{"formula": "GeSiP2O", "sg": "Cc, #9", "xc": "B3LYP", "calculated E_gap [eV]": 2.4}
{"formula": "copper indium telluride", "sg": "C2/m, #12", "case": "+1% biaxial strain in the (100) plane", "xc": "PBE+D4", "calculated E_gap [eV]": 0.0, "lab value": "unstrained CuInTe2 (chalcopyrite, I-42d): band gap = 0.95 eV (298 K)"}
{"formula": "chalcopyrite lithium indium selenide", "xc": "BLYP", "calculated E_gap [eV]": 1.7, "lab value": "LiInSe2 (orthorhombic, Pna21): band gap = 2.86 eV (direct)"}
{"formula": "tetragonal yttrium oxychloride", "sg": "P4/nmm, #129", "case": "+2.25% shear strain between [001] and [100]", "xc": "LDA", "calculated E_gap [eV]": 4.7}
{"formula": "Mg5Cd3S8", "sg": "P222, #16", "xc": "HSE06", "calculated E_gap [eV]": 3.5}
{"formula": "tiemannite (mercury selenide)", "xc": "mBJ", "remark": "doubtful: so small a gap may close between the k-points", "calculated E_gap [eV]": 0.0, "lab value": "band gap = 0.0 eV (zero-gap material)"}
{"formula": "Al2TaNbO8", "sg": "Pnc2", "case": "-0.75% biaxial strain in the (100) plane", "xc": "PBEsol", "calculated E_gap [eV]": 3.0}
{"formula": "HgS", "sg": "P63mc", "xc": "HSE06", "calculated E_gap [eV]": 0.4, "lab value": "HgS (P3221): band gap = 2.0 eV"}
{"formula": "Al3As2Sb", "sg": "P3m1, #156", "case": "on the lattice of Ga3As2Sb", "xc": "LDA", "calculated E_gap [eV]": 0.6}
{"formula": "Zr3ScN", "sg": "Pm-3m, #221", "case": "at 1.5 GPa", "xc": "SCAN", "calculated E_gap [eV]": 0.0}
{"formula": "Rb2K3Cl5", "sg": "C2/m, #12", "case": "+1.2% biaxial strain in the (010) plane", "xc": "WC", "calculated E_gap [eV]": 5.1}
{"formula": "Cd2MnZnS4", "sg": "Cm, #8", "xc": "r2SCAN", "calculated E_gap [eV]": 1.2}
{"formula": "LaScAl2O6", "sg": "P-3m1, #164", "case": "-0.5% biaxial strain in the (10-10) plane", "xc": "r2SCAN", "calculated E_gap [eV]": 4.0}
{"formula": "GaHfP2F", "sg": "P-6m2, #187", "xc": "r²SCAN+rVV10", "remark": "doubtful: so small a gap may close between the k-points", "calculated E_gap [eV]": 0.0}
{"formula": "ZnGeSe2", "case": "sheet", "xc": "LDA", "calculated E_gap [eV]": 0.7}
{"formula": "Cs2PbGeI6", "sg": "Fm-3m, #225", "xc": "PBE", "calculated E_gap [eV]": 0.7}